First-principles data

GGA-PBEsol run on HfAgF6 in Fm-3m, cubic finished: average volume per atom = 18.2 Å^3/atom
rev-vdW-DF2 run on carbon dioxide in Fm-3m, cubic finished: average volume per atom = 7.5 Å^3/atom [experiment: CO2 (Pa-3): volume 14.82 Å³/atom (150 K, diffraction)]
r2SCAN+rVV10 run on ZrMo2Se4Te2 in Cm, monoclinic finished: average volume per atom = 23.8 Å^3/atom
r²SCAN run on Fe3As2O8 in P-1, triclinic finished: average volume per atom = 12.5 Å^3/atom